First-principles data

vdW-DF2 predicts that LaRuIrP2 (I-4m2) has a volume of 19.8 A^3/atom.
optB88-vdW predicts that MoCuAl (Imma) (remark: doubtful: it includes the strain energy of another functional's geometry) has a formation energy per atom of -0.12 eV atom⁻¹.
HISS gives ordered Au2Sn0.5Si0.5Bi2 (Pm) a computed energy band gap of 0.00 eV.
GGA-PBEsol gives RbZn4P3 (R-3m) a volume of 20.0 A^3/atom. In experiments on RbZn4P3 (P4/mmm), the volume is 20.74 Å³/atom (200 K, diffraction).
rSCAN gives TiCuZnCd (Pmmm) a mean density of states in a window of roughly ±0.2 eV centred on EF of 0.703 states/eV per atom.
SOGGA predicts that HgBe4SSe4 (R3m) has a formation energy per atom of -0.59 eV atom⁻¹.
PET-MAD-S 1.6 (machine-learned potential) predicts that ordered CuGa0.5Al0.5S1.5Se0.5 (P1) has a wavenumber of the lowest-lying optical phonon at the Brillouin zone centre (negative if imaginary) of 66.10 cm-1.
GGA-PBEsol predicts that ScTiB4 (P6/mmm) has a wavenumber of the lowest-lying optical phonon at the Brillouin zone centre (negative if imaginary) of 289.7 cm-1, a total EPC strength λ of 0.231 and an electronic mean free path at room temperature of 18.42 nm.
r²SCAN gives K2BaTa2O7 (I4/mmm) (remark: without LO-TO splitting) a highest phonon wavenumber at q = 0 (without LO–TO splitting) of 819 cm-1.
HISS gives Ba2Cd2Au4ZnCu (C222) (remark: doubtful) a mean density of states in a window of roughly ±0.2 eV centred on EF of 0.323 states/eV per atom.
HSE predicts that Y2N (R-3m) (on the lattice of In2N) (remark: without LO-TO splitting) has a highest phonon wavenumber at q = 0 (without LO–TO splitting) of 458 cm-1.
MACE-MPA-0 (machine-learned potential) predicts that CoHgC4N4Se3S (P1) has a wavenumber of the lowest-lying optical phonon at the Brillouin zone centre (negative if imaginary) of 34.87 cm-1.